Relaxed structures from a DFT study of Ce on Sn's site in SnO (P4/nmm)

They can include metastable forms and reference structures, such as a clean host or a free molecule. Learned potentials proposed many of the starting structures, and made any amorphous part.

A periodic cell (CeO24Sn23, charge +2), relaxed in r2SCAN+rVV10:
48
Lattice="7.5891 -3.7946 4.7668 3.7946 7.5891 -4.7668 -3.7946 7.5891 4.7668" pbc="T T T"
Sn 2.885 2.879 -1.176
Sn 2.89 6.694 -1.096
Sn 6.587 6.679 -1.094
Sn 2.877 10.392 -1.093
O 2.872 4.791 -0.053
O 0.975 6.68 -0.078
O 0.953 10.399 -0.07
O 4.747 2.842 -0.01
O 0.981 2.893 0.033
O 8.518 2.863 0.007
O 6.606 4.776 -0.049
O 10.408 4.766 0.036
O 0.953 14.185 0.034
O 4.74 6.671 0.108
O 2.873 8.548 0.098
O 6.623 8.541 0.087
O 4.747 10.426 0.091
Sn 4.806 0.946 1.137
Ce 0.964 0.951 1.114
Sn 0.96 4.828 1.114
Sn 8.469 4.761 1.139
Sn 0.919 8.536 1.145
Sn 0.947 12.255 1.123
Sn 4.738 4.734 1.162
Sn 4.75 8.551 1.275
Sn 6.621 -0.91 3.592
Sn 6.623 2.862 3.554
Sn -0.909 6.601 3.589
Sn 2.868 6.64 3.595
Sn 6.593 6.615 3.592
Sn 2.844 10.426 3.588
Sn 6.594 10.397 3.623
Sn 2.814 2.818 3.674
O 4.709 -0.922 4.702
O 6.662 0.971 4.734
O 4.716 2.82 4.717
O -0.933 4.699 4.73
O 2.837 4.713 4.725
O 6.616 4.723 4.747
O 0.963 6.634 4.742
O 4.727 6.631 4.796
O -0.918 8.529 4.764
O 2.866 8.539 4.758
O 6.632 8.513 4.758
Sn 4.767 0.954 5.903
Sn 4.739 4.724 5.911
Sn 0.965 4.76 5.917
Sn 4.743 8.537 5.922

A periodic cell (CeO24Sn23, atomic moments summing to 1.4 μB), relaxed in r2SCAN+rVV10 with forces of up to 0.39 eV/Å left:
48
Lattice="7.5891 -3.7946 4.7668 3.7946 7.5891 -4.7668 -3.7946 7.5891 4.7668" pbc="T T T"
Sn 2.88 2.882 -1.178
Sn 2.9 6.702 -1.107
Sn 6.587 6.678 -1.1
Sn 2.886 10.386 -1.11
O 0.971 6.682 -0.07
O 0.952 10.405 -0.068
O 8.521 2.844 0.008
O 0.963 2.939 -0.044
O 4.755 2.858 0.004
O 2.888 4.789 -0.026
O 6.621 4.766 -0.019
O 10.376 4.752 -0.048
O 0.948 14.133 -0.043
O 4.75 6.662 0.124
O 2.857 8.549 0.117
O 6.643 8.539 0.094
O 4.757 10.426 0.094
Sn 4.777 0.951 1.137
Sn 0.954 4.804 1.103
Sn 8.503 4.756 1.132
Sn 0.95 12.276 1.119
Ce 0.97 0.959 1.182
Sn 4.742 4.735 1.189
Sn 0.918 8.54 1.158
Sn 4.754 8.55 1.272
Sn 6.616 -0.913 3.571
Sn 6.62 2.86 3.558
Sn -0.914 6.599 3.583
Sn 2.849 6.635 3.602
Sn 6.593 6.621 3.593
Sn 2.839 10.437 3.598
Sn 6.601 10.395 3.599
Sn 2.811 2.809 3.663
O 4.716 -0.918 4.72
O 6.633 0.983 4.734
O 4.718 2.836 4.729
O 2.84 4.718 4.733
O -0.878 8.533 4.704
O -0.909 4.698 4.755
O 6.616 4.733 4.753
O 0.968 6.625 4.764
O 4.719 6.63 4.79
O 2.857 8.541 4.757
O 6.608 8.502 4.766
Sn 4.768 0.949 5.927
Sn 4.728 4.727 5.916
Sn 0.962 4.754 5.946
Sn 4.739 8.542 5.937

A periodic cell (CeO24Sn23, charge +1, atomic moments summing to 0.9 μB), relaxed in r2SCAN+rVV10 with forces of up to 0.40 eV/Å left:
48
Lattice="7.5891 -3.7946 4.7668 3.7946 7.5891 -4.7668 -3.7946 7.5891 4.7668" pbc="T T T"
Sn 2.881 2.869 -1.204
Sn 2.885 6.693 -1.085
Sn 6.591 6.699 -1.082
Sn 2.876 10.389 -1.074
O 0.965 2.929 -0.073
O 2.882 4.789 -0.056
O 6.614 4.789 -0.051
O 0.973 6.667 -0.062
O 0.951 10.408 -0.054
O 4.754 2.857 -0.017
O 8.508 2.851 0.005
O 10.357 4.772 -0.033
O 0.944 14.178 -0.042
O 4.741 6.672 0.117
O 2.858 8.543 0.12
O 6.619 8.549 0.126
O 4.741 10.419 0.111
Sn 4.785 0.948 1.118
Sn 0.957 4.785 1.093
Sn 8.488 4.762 1.122
Sn 0.939 12.301 1.1
Ce 0.941 0.998 1.183
Sn 4.736 4.73 1.157
Sn 0.912 8.533 1.162
Sn 4.741 8.548 1.303
Sn 6.61 -0.91 3.556
Sn 6.623 2.854 3.562
Sn -0.923 6.619 3.571
Sn 2.843 6.619 3.592
Sn 6.597 6.616 3.599
Sn 2.839 10.434 3.586
Sn 6.598 10.413 3.598
Sn 2.805 2.804 3.686
O 4.7 -0.899 4.709
O 6.645 0.976 4.734
O 4.709 2.822 4.722
O -0.932 4.701 4.722
O 2.83 4.696 4.735
O 0.959 6.619 4.746
O -0.892 8.538 4.729
O 2.85 8.528 4.738
O 6.613 4.721 4.756
O 4.714 6.615 4.783
O 6.612 8.513 4.752
Sn 4.772 0.957 5.918
Sn 4.731 4.723 5.913
Sn 0.946 4.759 5.923
Sn 4.731 8.53 5.912

A periodic cell (CeO50Sn49, charge +1, atomic moments summing to 0.9 μB), relaxed in r2SCAN+rVV10 with forces of up to 0.16 eV/Å left:
100
Lattice="0 -11.3837 4.7668 -7.5891 3.7946 9.5336 -11.3837 3.7946 -4.7668" pbc="T T T"
Sn -12.335 -0.939 -1.163
Sn -8.52 -0.939 -1.161
Sn -12.302 2.882 -1.052
Sn -8.558 2.891 -1.046
O -10.424 -4.687 -0.005
O -12.336 -2.831 0.002
O -8.523 -2.829 0.004
O -4.749 -2.838 0.038
O -2.866 -0.951 0.016
O -10.428 -0.936 -0.018
O -6.647 -0.936 0.032
O -12.312 0.982 -0.011
O -8.54 0.983 -0.009
O -4.76 0.969 -0.004
O -14.211 2.859 -0.017
O -10.429 2.866 0.13
Sn -10.431 -2.798 1.145
Ce -10.431 -6.635 1.18
Sn -6.587 -6.644 1.157
Sn -6.644 -2.839 1.177
Sn -2.848 -2.844 1.175
Sn -10.429 0.933 1.184
Sn -14.224 0.954 1.168
Sn -6.642 0.963 1.161
Sn -2.896 0.96 1.157
Sn -14.261 4.738 1.188
Sn -4.744 -8.514 3.608
Sn -0.971 -8.516 3.616
Sn -4.732 -4.731 3.626
Sn -4.757 -0.951 3.622
Sn -12.331 -0.942 3.624
Sn -8.541 -0.942 3.619
Sn -16.107 2.827 3.627
Sn -12.326 2.845 3.646
Sn -8.538 2.855 3.644
Sn -12.303 -4.775 3.717
Sn -8.565 -4.768 3.722
O -1.005 -10.435 4.779
O -6.655 -8.504 4.765
O -2.855 -8.522 4.775
O -4.729 -6.619 4.783
O -14.209 -4.764 4.76
O -6.658 -4.745 4.76
O -2.83 -4.726 4.788
O -12.319 -2.873 4.762
O -8.556 -2.87 4.764
O -4.742 -2.84 4.799
O -14.212 -0.958 4.794
O -6.656 -0.958 4.787
O -10.434 -0.946 4.777
O -16.113 0.943 4.795
O -12.327 0.949 4.791
O -4.756 0.94 4.772
O -8.536 0.951 4.779
O -14.22 2.842 4.797
O -10.429 2.848 4.798
O -6.637 2.849 4.785
O -16.113 4.725 4.776
O -12.329 4.736 4.806
O -18.024 6.582 4.767
O -12.322 -6.644 4.906
O -8.544 -6.629 4.91
O -10.437 -4.758 4.898
Sn -2.836 -6.631 5.933
Sn -14.224 -2.852 5.93
Sn -6.644 -2.839 5.938
Sn -14.218 0.946 5.949
Sn -10.43 0.949 5.936
Sn -6.648 0.948 5.934
Sn -18.021 4.695 5.918
Sn -14.224 4.739 5.942
Sn -6.606 -6.626 5.968
Sn -10.435 -2.82 5.961
Sn -10.434 -6.636 6.08
Sn -4.75 -8.541 8.384
Sn -16.097 -4.775 8.383
Sn -12.317 -4.761 8.398
Sn -8.534 -4.752 8.411
Sn -4.731 -4.743 8.406
Sn -8.549 -0.96 8.392
Sn -16.088 -0.92 8.386
Sn -12.325 -0.934 8.399
Sn -12.345 2.84 8.397
Sn -8.569 2.82 8.39
O -4.729 -6.649 9.55
O -14.214 -4.757 9.548
O -16.066 -2.847 9.543
O -12.321 -2.85 9.531
O -6.637 -0.963 9.53
O -8.55 0.936 9.549
O -8.531 -6.638 9.574
O -10.434 -4.75 9.562
O -6.628 -4.745 9.554
O -8.54 -2.851 9.555
O -14.215 -0.939 9.556
O -10.441 -0.945 9.562
Sn -10.433 -6.641 10.722
Sn -6.629 -6.645 10.711
Sn -10.432 -2.848 10.703
Sn -6.636 -2.85 10.701

A periodic cell (CeO24Sn23, charge +1, net moment 1 μB), relaxed in HSE06:
48
Lattice="7.5891 -3.7946 4.7668 3.7946 7.5891 -4.7668 -3.7946 7.5891 4.7668" pbc="T T T"
Sn 2.883 2.861 -1.181
Sn 2.887 6.7 -1.081
Sn 6.592 6.703 -1.069
Sn 2.867 10.393 -1.074
O 2.883 4.794 -0.068
O 6.615 4.794 -0.059
O 0.979 6.667 -0.071
O 0.953 10.409 -0.055
O 0.976 2.919 -0.039
O 4.76 2.86 -0.018
O 8.503 2.853 0.005
O 10.357 4.767 -0.011
O 0.943 14.16 -0.038
O 4.738 6.674 0.11
O 2.851 8.548 0.109
O 6.615 8.553 0.124
O 4.731 10.422 0.104
Sn 4.791 0.95 1.111
Sn 4.738 4.732 1.136
Sn 0.961 4.794 1.081
Sn 8.483 4.763 1.107
Sn 0.911 8.532 1.143
Sn 0.937 12.293 1.095
Ce 0.96 0.953 1.163
Sn 4.732 8.548 1.278
Sn 6.62 -0.916 3.594
Sn 6.62 2.854 3.575
Sn -0.92 6.619 3.589
Sn 2.841 6.623 3.606
Sn 6.6 6.619 3.609
Sn 2.839 10.434 3.597
Sn 6.596 10.417 3.618
Sn 2.802 2.808 3.7
O 4.699 -0.893 4.714
O 6.645 0.978 4.74
O 4.705 2.824 4.721
O -0.935 4.697 4.722
O 2.823 4.697 4.732
O -0.871 8.535 4.734
O 2.849 8.53 4.735
O 6.611 4.723 4.752
O 0.961 6.619 4.751
O 4.714 6.618 4.778
O 6.611 8.513 4.752
Sn 4.767 0.961 5.909
Sn 4.728 4.729 5.891
Sn 0.941 4.759 5.913
Sn 4.727 8.534 5.89

A periodic cell (CeO24Sn23, net moment 2 μB), relaxed in HSE06:
48
Lattice="7.5891 -3.7946 4.7668 3.7946 7.5891 -4.7668 -3.7946 7.5891 4.7668" pbc="T T T"
Sn 2.884 2.878 -1.174
Sn 2.901 6.703 -1.099
Sn 6.586 6.699 -1.094
Sn 2.901 10.386 -1.102
O 0.976 6.676 -0.066
O 0.962 10.409 -0.068
O 0.949 14.137 -0.05
O 8.515 2.847 0.014
O 0.969 2.937 -0.048
O 4.76 2.86 0.001
O 2.89 4.79 -0.033
O 6.625 4.78 -0.027
O 10.358 4.757 -0.022
O 4.749 6.662 0.119
O 2.858 8.548 0.113
O 6.642 8.542 0.116
O 4.757 10.424 0.111
Ce 0.964 0.949 1.132
Sn 4.787 0.95 1.123
Sn 0.959 4.798 1.093
Sn 8.492 4.764 1.122
Sn 0.925 8.54 1.142
Sn 0.956 12.283 1.1
Sn 4.741 4.736 1.168
Sn 4.75 8.544 1.269
Sn 6.614 -0.916 3.584
Sn 6.615 2.857 3.583
Sn -0.909 6.604 3.593
Sn 2.845 6.619 3.618
Sn 6.599 6.625 3.611
Sn 2.84 10.441 3.614
Sn 6.597 10.405 3.607
Sn 2.801 2.796 3.675
O 4.713 -0.909 4.721
O 6.635 0.98 4.737
O 4.712 2.832 4.734
O -0.907 4.699 4.745
O 2.838 4.706 4.736
O -0.862 8.536 4.725
O 2.852 8.536 4.749
O 6.615 4.734 4.757
O 0.971 6.62 4.767
O 4.716 6.623 4.79
O 6.605 8.509 4.766
Sn 4.77 0.947 5.921
Sn 4.722 4.724 5.901
Sn 0.955 4.752 5.934
Sn 4.736 8.541 5.912

A periodic cell (CeO24Sn23, charge +2), relaxed in HSE06:
48
Lattice="7.5891 -3.7946 4.7668 3.7946 7.5891 -4.7668 -3.7946 7.5891 4.7668" pbc="T T T"
Sn 2.903 2.888 -1.163
Sn 2.9 6.713 -1.088
Sn 6.575 6.692 -1.077
Sn 2.886 10.378 -1.082
O 2.871 4.796 -0.072
O 0.986 6.686 -0.086
O 0.958 10.39 -0.073
O 2.861 0.936 0.036
O 4.745 2.832 -0.009
O 8.524 2.871 0.004
O 6.596 4.785 -0.049
O 2.859 12.281 -0.04
O 0.986 2.878 0.055
O 10.428 4.775 0.052
O 4.735 6.673 0.116
O 6.619 8.539 0.101
O 2.87 8.55 0.112
O 4.746 10.425 0.093
O 0.952 14.204 0.058
Ce 0.96 0.954 1.046
Sn 4.826 0.945 1.133
Sn 4.731 4.736 1.147
Sn 0.97 4.842 1.097
Sn 8.454 4.765 1.127
Sn 0.916 8.532 1.129
Sn 0.947 12.242 1.11
Sn 4.744 8.551 1.272
Sn 6.601 -0.887 3.607
Sn 6.623 2.863 3.566
Sn -0.891 6.587 3.61
Sn 2.872 6.64 3.606
Sn 6.597 6.605 3.601
Sn 2.844 10.429 3.603
Sn 6.581 10.385 3.631
Sn 2.805 2.802 3.681
O 4.704 -0.916 4.7
O 6.67 0.976 4.74
O 4.708 2.81 4.705
O 2.832 4.704 4.708
O 6.607 4.716 4.745
O 0.967 6.637 4.743
O 6.637 8.511 4.747
O 4.73 6.627 4.793
O 2.875 8.542 4.76
Sn 4.76 0.962 5.896
Sn 4.729 4.719 5.887
Sn 0.969 4.753 5.902
Sn 4.749 8.533 5.904

A periodic cell (CeO24Sn23, charge +2), relaxed in HSE06:
48
Lattice="7.5891 -3.7946 4.7668 3.7946 7.5891 -4.7668 -3.7946 7.5891 4.7668" pbc="T T T"
Sn 2.888 2.866 -1.165
Sn 2.881 6.676 -1.089
Sn 6.617 6.688 -1.076
Sn 2.869 10.409 -1.084
O 6.626 4.78 -0.052
O 0.976 6.668 -0.062
O 0.952 10.408 -0.055
O 8.502 2.849 0.002
O 0.98 2.928 -0.029
O 4.758 2.859 -0.002
O 2.892 4.786 -0.048
O 10.359 4.763 -0.009
O 0.947 14.153 -0.025
O 4.745 6.67 0.09
O 2.862 8.545 0.077
O 6.627 8.55 0.1
O 4.741 10.42 0.087
Sn 4.796 0.951 1.121
Sn 4.754 4.743 1.139
Sn 0.962 4.791 1.095
Sn 8.493 4.75 1.118
Sn 0.93 8.536 1.127
Sn 0.943 12.292 1.104
Ce 0.957 0.954 1.168
Sn 4.739 8.544 1.248
Sn 6.614 -0.913 3.604
Sn 6.621 2.848 3.591
Sn -0.91 6.616 3.608
Sn 2.837 6.62 3.622
Sn 6.604 6.623 3.612
Sn 2.838 10.43 3.611
Sn 6.598 10.406 3.621
Sn 2.824 2.824 3.696
O 4.709 -0.908 4.738
O 4.718 2.831 4.738
O -0.925 4.703 4.73
O 2.839 4.708 4.747
O -0.86 8.533 4.744
O 2.852 8.529 4.741
O 6.651 0.978 4.751
O 6.631 4.724 4.751
O 0.962 6.622 4.771
O 4.714 6.623 4.776
O 6.616 8.509 4.758
Sn 4.764 0.965 5.916
Sn 0.955 4.744 5.921
Sn 4.748 4.737 5.9
Sn 4.731 8.529 5.892

A periodic cell (CeO24Sn23, charge +2), relaxed in DD-RSH-CAM:
48
Lattice="7.5891 -3.7946 4.7668 3.7946 7.5891 -4.7668 -3.7946 7.5891 4.7668" pbc="T T T"
Sn 2.908 2.892 -1.157
Sn 2.91 6.722 -1.075
Sn 6.571 6.705 -1.06
Sn 2.894 10.371 -1.066
O 2.875 4.801 -0.078
O 0.998 6.685 -0.083
O 0.966 10.391 -0.069
O 2.856 0.937 0.043
O 4.743 2.834 -0.012
O 8.528 2.876 0.004
O 6.6 4.796 -0.046
O 2.857 12.279 -0.048
O 0.991 2.87 0.058
O 10.435 4.78 0.058
O 4.736 6.673 0.12
O 6.618 8.54 0.112
O 2.87 8.551 0.115
O 4.744 10.425 0.1
O 0.949 14.213 0.062
Ce 0.958 0.953 1.021
Sn 4.82 0.946 1.116
Sn 4.733 4.738 1.128
Sn 0.974 4.836 1.08
Sn 8.46 4.769 1.114
Sn 0.918 8.531 1.116
Sn 0.949 12.25 1.094
Sn 4.742 8.549 1.262
Sn 6.595 -0.881 3.614
Sn 6.623 2.859 3.587
Sn -0.887 6.584 3.615
Sn 2.866 6.632 3.626
Sn 6.599 6.605 3.625
Sn 2.845 10.431 3.626
Sn 6.577 10.381 3.639
Sn 2.793 2.791 3.695
O 4.703 -0.91 4.696
O 6.673 0.975 4.74
O 4.699 2.805 4.7
O 2.826 4.691 4.708
O 6.607 4.712 4.746
O 0.963 6.635 4.742
O 6.636 8.513 4.747
O 4.726 6.622 4.791
O 2.872 8.541 4.76
Sn 4.759 0.965 5.881
Sn 4.727 4.715 5.867
Sn 0.966 4.75 5.884
Sn 4.744 8.53 5.884

A periodic cell (CeO24Sn23, charge +1, net moment 1 μB), relaxed in DD-RSH-CAM with forces of up to 0.11 eV/Å left:
48
Lattice="7.5891 -3.7946 4.7668 3.7946 7.5891 -4.7668 -3.7946 7.5891 4.7668" pbc="T T T"
Sn 2.877 2.863 -1.157
Sn 2.886 6.698 -1.063
Sn 6.591 6.706 -1.051
Sn 2.871 10.39 -1.056
O 2.884 4.8 -0.062
O 6.616 4.798 -0.061
O 0.98 6.668 -0.071
O 0.957 10.406 -0.058
O 0.97 2.937 -0.029
O 4.76 2.862 -0.019
O 8.503 2.853 0.002
O 10.351 4.774 -0.017
O 2.864 12.277 -0.043
O 0.952 14.143 -0.027
O 4.74 6.676 0.107
O 2.852 8.547 0.107
O 6.615 8.556 0.119
O 4.734 10.421 0.101
Sn 4.789 0.949 1.09
Sn 4.741 4.735 1.118
Sn 0.958 4.801 1.068
Sn 8.483 4.764 1.086
Sn 0.912 8.532 1.124
Sn 0.938 12.283 1.08
Ce 0.956 0.952 1.156
Sn 4.734 8.549 1.26
Sn 6.62 -0.908 3.612
Sn 6.617 2.856 3.591
Sn -0.917 6.61 3.603
Sn 2.841 6.622 3.621
Sn 6.6 6.618 3.626
Sn 2.838 10.433 3.613
Sn 6.602 10.415 3.64
Sn 2.802 2.81 3.713
O 4.694 -0.888 4.713
O 6.641 0.985 4.742
O 4.701 2.826 4.722
O 2.824 4.694 4.733
O 0.963 6.614 4.75
O -0.865 8.528 4.727
O 2.848 8.53 4.734
O 6.61 4.724 4.752
O 4.713 6.617 4.776
O 6.61 8.51 4.755
Sn 4.763 0.965 5.891
Sn 4.728 4.731 5.875
Sn 0.945 4.755 5.894
Sn 4.724 8.533 5.872

A periodic cell (CeO24Sn23, net moment 2 μB), relaxed in DD-RSH-CAM:
48
Lattice="7.5891 -3.7946 4.7668 3.7946 7.5891 -4.7668 -3.7946 7.5891 4.7668" pbc="T T T"
Sn 2.88 2.877 -1.147
Sn 2.9 6.699 -1.081
Sn 6.584 6.707 -1.079
Sn 2.905 10.384 -1.085
O 0.976 6.676 -0.061
O 0.965 10.407 -0.067
O 8.513 2.845 0.013
O 4.763 2.862 -0.001
O 0.963 2.953 -0.039
O 2.892 4.792 -0.026
O 6.625 4.784 -0.035
O 10.346 4.764 -0.025
O 0.956 14.12 -0.04
O 4.75 6.661 0.114
O 2.857 8.546 0.108
O 6.642 8.546 0.113
O 4.759 10.425 0.109
Ce 0.955 0.947 1.125
Sn 4.789 0.948 1.101
Sn 4.745 4.738 1.148
Sn 0.957 4.802 1.078
Sn 8.488 4.766 1.099
Sn 0.927 8.54 1.123
Sn 0.958 12.275 1.084
Sn 4.751 8.545 1.245
Sn 6.611 -0.908 3.603
Sn 6.613 2.86 3.602
Sn -0.906 6.6 3.613
Sn 2.847 6.615 3.633
Sn 6.6 6.625 3.628
Sn 2.841 10.44 3.629
Sn 6.6 10.404 3.63
Sn 2.801 2.798 3.687
O 4.707 -0.903 4.721
O 6.63 0.987 4.739
O 4.711 2.835 4.737
O -0.903 4.692 4.745
O 2.839 4.705 4.738
O -0.852 8.529 4.724
O 2.851 8.534 4.746
O 6.615 4.735 4.758
O 0.976 6.615 4.764
O 4.717 6.622 4.786
O 6.604 8.505 4.769
Sn 4.765 0.952 5.902
Sn 0.957 4.749 5.915
Sn 4.721 4.725 5.883
Sn 4.733 8.537 5.893
